| crystal | symmetry | case | measured | theory | remark | result |
|---|---|---|---|---|---|---|
| cubic lanthanum aluminate | - | biaxial ε_∥ = +0.75%, (001) plane | unstrained LaAlO3 (perovskite, R-3c): band gap 5.6 eV | PBE | - | theoretical smallest direct gap 3.384 eV |
| Pd2Si | P63/mmc | at 3 GPa | Pd2Si (P-62m) at ambient pressure: volume 13.94 Å³/atom (diffraction) | MACE-MPA-0 (machine-learned potential) | - | volume 14.2 Å³/atom |
| cubic perovskite PbMoO3 | #221 | 6 GPa | - | PBE | without LO-TO splitting | highest zone-center phonon frequency 591 cm-1 |
| Pt2GaAl2 | P3m1 | - | - | MACE-MPA-0 (machine-learned potential) | - | formation energy -0.87 eV/atom |
| trigonal Cd3Hg3Be5ZnS12 | #157 | biaxial ε_∥ = -1.5%, (0001) plane | - | PBE | - | theoretical smallest direct gap 0.707 eV |
| SbPO5 | C2/c | - | volume 12.35 Å³/atom (diffraction) | PET-OMAD-S (machine-learned potential) | - | volume 12.6 Å³/atom |
| B3 aluminum phosphide | - | - | - | PBE+D3 | - | hole mass (harmonic mean over directions) 0.350 m_e |
| rhombohedral Mn4V3PbO12 | #148 | - | - | PBE+U | - | volume 11.0 Å³/atom |
| monoclinic aluminum niobate | - | biaxial ε_∥ = -4.5%, (001) plane | - | PBE | - | lowest optical phonon at the zone centre (negative if imaginary) 132.2 cm⁻¹ |
| cubic indium | #221 | - | In (face-centred tetragonal, I4/mmm): density 7.31 g/cm³ (293 K) | PBE | - | density 6.595 g/cm³; mean distance to the nearest neighbour 3.069 Å; lattice constant a 3.069 Å; mean distance from the In site to its 6 nearest neighbours 3.069 Å |
| trigonal Ga3AlSb4 | #156 | - | - | HSE06@PBE | - | theoretical band gap 0.67 eV |
| rhombohedral calcium cyanamide | #166 | ε_[11-20] = +1.2%, uniaxial | - | HSE06@PBE | - | theoretical band gap 4.69 eV |
| tetragonal Cu2CdGeTe4 | #82 | biaxial ε_∥ = +1.5%, (110) plane | - | PBE | - | energy relative to the unstrained cell 3.248 meV/atom; mean in-plane stress, positive in tension 1.117 GPa |
| tetragonal BaCa3Al2Nb2O12 | #107 | - | - | r2SCAN | doubtful | hole mass (harmonic mean over directions) 1.393 m_e |
| cubic Li2TlAl | #225 | - | - | PET-MAD-S 1.6 (machine-learned potential) | - | volume 17.7 Å³/atom |
| monoclinic BiSbS3 | #12 | - | - | TPSS | - | hole mass (harmonic mean over directions) 1.835 m_e |
| Ca2BiTaO6 | I4/m | - | - | PBE | - | lattice constant a 5.839 Å; lattice constant c 8.482 Å; density 6.502 g/cm³; mean distance to the nearest neighbour 2.128 Å |
| orthorhombic Mg3Zn2O5 | #71 | - | - | PBE+D3(BJ) | - | formation energy -2.44 eV/atom |
| RuMg | P4/mmm | - | - | r2SCAN | - | lowest optical phonon at the zone centre (negative if imaginary) 203.3 cm⁻¹ |
| monoclinic BaPI | #9 | - | - | PW91 | without LO-TO splitting | highest zone-center phonon frequency 179 cm-1 |
| monoclinic ZrTiI8 | #5 | biaxial ε_∥ = -1%, (100) plane | - | r2SCAN+D3(BJ) | - | energy relative to the unstrained cell 1.020 meV/atom; mean in-plane stress, positive in tension -0.380 GPa |
| cubic potassium selenide | #225 | lattice parameters set to K2S values | - | LDA | - | lowest optical phonon at the zone centre (negative if imaginary) 146.8 cm⁻¹; mean electronic relative permittivity 3.474 |
| hexagonal HfZrNi6 | #187 | - | - | PBEsol | - | lattice constant a 5.217 Å; lattice constant c 4.242 Å; density 10.33 g/cm³; mean distance to the nearest neighbour 2.490 Å; shortest distance from Zr to its first shell of neighbours 2.610 Å; longest distance from Zr to its first shell of neighbours 2.657 Å |
| cubic HfRuSi | #216 | 16 GPa | - | r2SCAN | - | density of states within about 0.2 eV of the Fermi level 1.138 states/eV per atom; mean Fermi velocity 3.436 10⁵ m/s |